We ran r²SCAN on rutile HfO2 (space group P42/mnm) and found that its calculated Eg is 4.5 eV. In the lab, HfO2 (phase not stated) shows a band gap of 5.68 eV (approximate value).

When Cu-site Mg (Mg_{Cu}) (12-fold site) in cuprostibite (Cu2Sb) (1 in 16) is calculated with SevenNet-l3i5 (machine-learned potential), the substitution energy E_sub is -0.1 eV.

When a (001) slab of B1 LaTe (19.5 Å film) is calculated with PET-OMat-S (machine-learned potential), the surface energy per unit area is 0.3 J m-2.

When CoCuSi2 (space group No. 26) is calculated with PBE, the N(E) within ~0.2 eV of EF is 0.300 states/eV per atom.

When an ultrathin sheet of ZnGeS3 is calculated with PBEsol, the a is 3.538 Å, the mean distance to the closest neighbouring atom is 2.348 Å, the out-of-plane distance between the outermost atoms is 6.024 Å and the average distance from Ge to its 6 nearest neighbors is 2.453 Å.

We ran PBE on Ge-site Ga (Ga_{Ge}) (4-fold site) in ordered Ge2.5Si0.5N4 (space group No. 216) (1 in 10) and found that its total spin moment per cell is 0.928 μB and its largest local magnetic moment (spin contribution) is 0.046 μB.

We ran r²SCAN on a (110) slab of zinc-blende GaN (6.4 Å film) and found that its CBM depth below vacuum is 4.0 eV. Experiment gives GaN (wurtzite, P63mc) an electron affinity of 4.2 eV.

When a (110) slab of Ta2MoCo (space group No. 225) (4.4 Å film) is calculated with PBEsol, the N(E) within ~0.2 eV of EF is 1.345 states/eV per atom.

We ran MACE-MPA-0 (machine-learned potential) on a neutral Sn interstitial (Sn_{i}) in AuSn4 (space group No. 15) (30-atom cell, Au-rich) and found that its formation energy is 1.3 eV.

When Rb2CdHgF6 (space group Fm-3m) is calculated with PBE, the mean atomic volume is 19 Å³ per atom.

When As substituting for Te in InGaSeTe (space group P-6m2) (1 in 8) is calculated with PET-OMat-S (machine-learned potential) (remark: doubtful: it includes the strain energy of another functional's geometry), the substitution energy E_sub is 0.8 eV.

We ran PBEsol on ordered CoGe0.25Si0.75 (space group No. 6) and found that its average distance from Co to its 10 nearest neighbors is 2.496 Å.

We ran PBEsol on an ultrathin sheet of HfSeTe and found that its a is 3.795 Å and its out-of-plane distance between the outermost atoms is 3.336 Å.

When TlGaSe2 (space group No. 140) is calculated with LDA, the a is 7.840 Å, the c-axis length is 6.318 Å, the mass density is 7.391 g/cc, the mean distance to the closest neighbouring atom is 2.607 Å and the minimum distance between any two atoms is 2.423 Å. Measurements on it find a = 8.053, c = 6.417 Å (diffraction) and a density of 6.72 g/cm³ (TlSe type, high-pressure form II, directly measured density).

When a (010) slab of In2Al2N3P (space group No. 8) (3.5 Å film) is calculated with RPBE+D3, the calculated Eg is 2.2 eV.

We ran HSE06@PBE on an ultrathin sheet of Ge2PBr and found that its CBM depth below vacuum is 4.1 eV.

We ran r²SCAN on Cd6SeSTe4 (space group Cm) and found that its harmonic mean of the directional hole effective masses is 0.217 m₀ and its mixing energy relative to Cd3STe2 and Cd3SeTe2 in the Cm structure is 0.084 meV per atom.

When Hf2VSe6 (space group No. 12) is calculated with PBE+D3(BJ), the N(E) within ~0.2 eV of EF is 0.484 states/eV per atom, the spin polarization near EF is 76.22 % and the largest local magnetic moment (spin contribution) is 1.220 μB.

We ran LDA on a (11-20) slab of CoAg (space group No. 187) (5.3 Å film) and found that its N(E) within ~0.2 eV of EF is 1.101 states/eV per atom, its spin polarization near EF is -63.72 % and its largest local magnetic moment (spin contribution) is 1.747 μB.

When a neutral vacancy on the Sn sublattice (V_{Sn}) (site 1 of 2) in Sn2GeSiO8 (space group No. 35) (24-atom cell) is calculated with TPSS, the total spin moment per cell is 3.994 μB and the largest local magnetic moment (spin contribution) is 0.478 μB.

We ran SevenNet-0 (machine-learned potential) on Ga5Al3N3Sb4As (space group No. 156) (remark: doubtful: the cell and its end members may not have kept one structure) and found that its mixing energy relative to Ga5Al3N3As5 and Ga5Al3N3Sb5 in the P3m1 structure is -2.645 meV per atom.

When Cu is calculated with PW91, the N(E) within ~0.2 eV of EF is 0.307 states/eV per atom and the mean Fermi velocity ⟨vF⟩ is 10.82 10⁵ m/s.

When WHfO4 (space group Pmn21) is calculated with PBE, the enthalpy of formation is -2.5 eV per atom.

When P-site Si (Si_{P}) (site 2 of 4) in B2Al3P4As (space group No. 160) (1 in 16) is calculated with HSE06, the calculated max. energy gap near EF is 0.870 eV and the calculated energy separation between the highest filled and lowest empty states is 0.000 eV.